At the DFT-HSE06 level, Fr2NiCl6(110) surface in Fm-3m, cubic (d_slab = 10.9 Å) shows an ionization potential of 7.49 eV. According to DFT-HSE06, BaZnP(010) surface in C2/m, monoclinic (d_slab = 12.5 Å) (remark: doubtful: this k-mesh is coarse for a metal) has an ionization potential of 2.73 eV. At the DFT-PBEsol level, In6PSb5(100) surface in C2, monoclinic (d_slab = 20.4 Å) shows an ionization potential of 4.56 eV. At the DFT-HSE06 level, a 2D form of ScOI shows an ionization potential of 6.38 eV. According to DFT-HSE06, K2MnI5(100) surface in I4mm, tetragonal (d_slab = 12.5 Å) has an ionization potential of 6.49 eV. At the r2SCAN+D4 level, the (001) surface of Ca2MgO3 in Immm (19.5 Å film) shows an ionization potential of 3.44 eV. At the PBEsol+SOC level, MgVO3(110) surface in Cmcm, orthorhombic (d_slab = 9.3 Å) shows an ionization potential of 3.93 eV. According to HSE12, K3F2Br(100) surface in Immm, orthorhombic (d_slab = 12.8 Å) has an ionization potential of 6.04 eV. At the HSE06+D3 level, a 2D form of ZrSe2 in R-3m, rhombohedral (3-layer-thick film) shows an ionization potential of 6.14 eV. In the lab, ZrSe2 (P-3m1) shows an ionisation energy of 6.12 eV (single crystal, (001) face, photoemission). According to DFT (LDA), BNbO4(110) surface in F-43m, cubic (d_slab = 5.4 Å) has an ionization potential of 5.49 eV. At the mBEEF level, FrZnI3(010) surface in Cmc2_1, orthorhombic (d_slab = 14.7 Å) shows an ionization potential of 6.40 eV. At the r2SCAN+rVV10 level, Rb2LiCrBr6(10-10) surface in P-3m1, trigonal (d_slab = 18.9 Å) shows an ionization potential of 5.95 eV. According to HSEsol, the (311) surface of CaF2 in Fm-3m (6.5 Å film) has an ionization potential of 9.65 eV. Measurements on CaF2 (Fm-3m) find an ionisation energy of 11.96 eV (printed as work function, Fermi energy plus half the gap). According to DFT-HSE06, ordered Sn0.5Ge0.25Si0.25(010) surface in Pm, monoclinic (H-capped slab of thickness 6.4 Å) has an ionization potential of 5.34 eV. According to HISS, a 2D form of CuSO4 in P2_1/m, monoclinic (2-layer-thick film) (remark: not the ground state) has an ionization potential of 9.88 eV. According to MS0, NaLi2Sb(110) surface in Fm-3m, cubic (d_slab = 21.5 Å) has an ionization potential of 3.81 eV. According to DFT-PBEsol, ThTlTe2Br(010) surface in P2_1/m, monoclinic (d_slab = 8.9 Å) has an ionization potential of 5.24 eV. At the r2SCAN+SOC level, K2UO4(001) surface in I4/mmm, tetragonal (d_slab = 19.8 Å) shows an ionization potential of 3.61 eV. At the DFT-HSE06 level, the (010) surface of SrCaZnAs2 in Cmc21 (8.2 Å film) shows an ionization potential of 2.82 eV. At the DFT-r2SCAN level, CuGeO3(010) surface in P2_1/c, monoclinic (d_slab = 6.8 Å) shows an ionization potential of 7.03 eV. According to rev-vdW-DF2, WMo2AlN4(11-20) surface in P3m1, trigonal (d_slab = 5.9 Å) has an ionization potential of 4.23 eV. According to r2SCAN+SOC, Ba2ThS6(100) surface in P4_2/nmc, tetragonal (d_slab = 8.2 Å) has an ionization potential of 4.38 eV. According to DFT-r2SCAN, a slab model of the (110) surface of Al2Se3 (about 7 Å thick, with sulfur in place of the outermost selenium) has an ionization potential of 6.77 eV. At the DFT (LDA) level, In4AlAs2Sb3(100) surface in Imm2, orthorhombic (d_slab = 6.6 Å) shows an ionization potential of 4.74 eV. According to HSEsol, AgZnPO4(100) surface in I-4, tetragonal (d_slab = 12.8 Å) has an ionization potential of 8.07 eV. At the vdW-DF3-opt1 level, a slab model of the (100) surface of Ba2TiSe4 (slab thickness of about 7 Å, surface indexed in the ordered cell) (remark: doubtful: the smearing may have much effect on the result) shows an ionization potential of 4.34 eV. At the HISS level, Li4SrAs2(11-20) surface in R-3m, rhombohedral (d_slab = 10.9 Å) shows an ionization potential of 4.37 eV. According to MS2, a (100) film of GeTe (about 12 Å thick) has an ionization potential of 4.25 eV. At the optB88-vdW level, the (11-20) surface of PbTe in P63/mmc (13.5 Å film) shows an ionization potential of 4.70 eV. Experimentally, PbTe (Fm-3m) has an ionisation energy of 5 eV (photoemission threshold). At the HSE12 level, AgHg2BSe4(100) surface in I-4, tetragonal (d_slab = 8.6 Å) shows an ionization potential of 5.56 eV. According to DFT-HSE06, ordered In0.5Al0.5Se(100) surface in P-1, triclinic (d_slab = 14.8 Å) has an ionization potential of 5.12 eV. At the rev-vdW-DF2+U+SOC level, Ta2VO6(010) surface in C2/m, monoclinic (d_slab = 3.7 Å) shows an ionization potential of 4.86 eV.